DFT results

DFT-r2SCAN run on rutile-type tungsten(IV) oxide finished: lowest optical phonon at the zone centre (negative if imaginary) = 131.8 cm⁻¹
PBE+D3(BJ) run on ScSbSe2Te (space group No. 160) (remark: doubtful) finished: density of states within about 0.2 eV of the Fermi level = 0.113 states/eV per atom
DFT-PBE run on CoPt2NiSi4 (space group No. 6) finished: density of states within about 0.2 eV of the Fermi level = 0.270 states/eV per atom
RPBE run on BaSrHf2O6 (space group Pmm2), +3.6% uniaxial strain along [001] finished: theoretical band gap = 3.59 eV
PET-OMAD-S (machine-learned potential) run on ordered Ba0.5Sr0.5TiO3 (space group No. 107), +4.5% strain along [100], no Poisson relaxation finished: energy relative to the unstrained cell = 22.77 meV/atom, uniaxial stress, positive in tension = 12.62 GPa
DFT-PBE run on CoFeB (space group No. 46) finished: magnetic moment = 0.96 μB per atom
CHGNet 0.3.0 (machine-learned potential) run on MoHf3N4 (space group No. 166), at 1.5 GPa finished: volume = 11.3 Å³ per atom
PBE+U run on titanium orthosilicate (space group No. 65) finished: electron effective mass = 0.92 electron masses
DFT-PBEsol run on Hg3Zn2SeTe4 (space group R3m), -0.5% biaxial strain in the (0001) plane finished: lattice constant a = 4.397 Å, lattice constant c = 54.60 Å, density = 7.203 g/cm³, mean distance to the nearest neighbour = 2.671 Å, shortest distance from Te to its first shell of neighbours = 2.618 Å, longest distance from Te to its first shell of neighbours = 2.786 Å
PBEsol+D3(BJ) run on ordered AlP0.5As0.5 (space group No. 156), biaxially strained by +3.6% in the (0001) plane, cell otherwise fixed finished: energy relative to the unstrained cell = 32.45 meV/atom, mean in-plane stress, positive in tension = 6.351 GPa
DFT-r2SCAN run on PbHg5S3Se3 (space group Cm) finished: mean distance from the Hg site to its 4 nearest neighbours = 2.648 Å
DFT-PBEsol run on Mn2Ni4MgSi (space group No. 166) finished: magnetic moment = 1.01 μB per atom
DFT-PBE run on quartz (silicon dioxide) (space group No. 154), biaxially strained by +1.2% in the (0001) plane finished: electron effective mass = 0.50 electron masses; vs expt.: SiO2 (amorphous): electron mass 0.5 m_e (film, tunnelling effective mass, thermally grown thin oxide, Fowler-Nordheim tunnelling)
PET-OMat-S (machine-learned potential) run on ordered GaAs0.8Sb0.2 (space group No. 160), uniaxial strain ∥ [0001]: +2.4% finished: volume = 25.4 Å³ per atom
DFT-PBEsol run on SrSnMoO6 (space group No. 149) finished: formation energy = -2.20 eV per atom
DFT-PBE run on TmCrB4 (space group No. 55) finished: volume = 9.5 Å³ per atom
DFT-PBEsol run on γ-P3N5 (space group Imm2) finished: electron effective mass = 0.82 electron masses
r2SCANh run on HgZn2SeTe2 (space group P3m1), +3% biaxial strain in the (10-10) plane finished: theoretical band gap = 0.75 eV
DFT-PBE run on AuCuAl4 (space group No. 97), uniaxial strain ∥ [001]: +1% finished: density of states within about 0.2 eV of the Fermi level = 0.346 states/eV per atom
DFT-r2SCAN run on Cs3CoBr5 (space group No. 140) finished: density = 3.999 g/cm³, mean distance to the nearest neighbour = 2.957 Å, lattice constant a = 9.679 Å, lattice constant c = 15.20 Å, mean distance from the Co site to its 4 nearest neighbours = 2.394 Å; vs expt.: a = 9.619, c = 15.163 Å (tetragonal, Cs3CoCl5 type)
HSE06@PBE run on cadmium metastannate (space group No. 155), lattice fixed to that of ZnSnO3 finished: theoretical band gap = 2.63 eV; vs expt.: unstrained CdSnO3 (perovskite): band gap 3.0 eV
DFT-PBEsol run on In2Al5AsSb4P2 (space group No. 8), +1% strain along [100], no Poisson relaxation finished: mean distance to the nearest neighbour = 2.532 Å, shortest distance from P to its first shell of neighbours = 2.406 Å, longest distance from P to its first shell of neighbours = 2.590 Å
DFT-PBEsol run on tetragonal CsPb2Cl5 (space group No. 140), at 2 GPa finished: change in volume = -9.129 %
DFT-r2SCAN run on MoPt2-type VNi2, uniaxial strain ∥ [100]: +2% finished: density of states within about 0.2 eV of the Fermi level = 0.854 states/eV per atom, mean Fermi velocity = 3.379 10⁵ m/s, energy relative to the unstrained cell = 2.363 meV/atom, uniaxial stress, positive in tension = 3.041 GPa
rev-vdW-DF2 run on cinnabar (mercuric sulfide) finished: volume = 24.1 Å³ per atom; vs expt.: volume 23.55 Å³/atom (diffraction)
DFT-r2SCAN run on CsCl-type ScAl, biaxially strained by +1.2% in the (001) plane finished: density of states within about 0.2 eV of the Fermi level = 0.385 states/eV per atom, mean Fermi velocity = 4.984 10⁵ m/s, energy relative to the unstrained cell = 1.127 meV/atom, mean in-plane stress, positive in tension = 0.810 GPa
DFT-r2SCAN run on CuFCl (space group No. 216) finished: magnetic moment = 0.33 μB per atom
DFT-PBE run on silver(I) phosphate (space group No. 15) finished: lattice constant a = 10.26 Å, lattice constant b = 4.999 Å, lattice constant c = 10.08 Å, density = 6.009 g/cm³, mean distance to the nearest neighbour = 1.827 Å, β of the conventional cell = 116.5 °; vs expt.: Ag3PO4 (cubic, P-43n): density 6.37 g/cm³ (298 K)
MACE-MPA-0 (machine-learned potential) run on CaSc2ZrO6 (space group No. 14) finished: lowest optical phonon at the zone centre (negative if imaginary) = -88.48 cm⁻¹
GFN1-xTB (tight binding) run on ordered MoS0.5Se1.5 (space group No. 156), uniaxial strain ∥ [0001]: +2.4% (remark: doubtful: it relaxed to a cell whose proportions differ from the given one's by over 8%) finished: volume = 20.0 Å³ per atom
PET-MAD-S 1.6 (machine-learned potential) run on MgCuSe2 (space group P3m1) finished: formation energy = -0.73 eV per atom
rev-vdW-DF2 run on TaSi7C4Ge4 (space group No. 156) finished: density of states within about 0.4 eV of the Fermi level = 0.282 states/eV per atom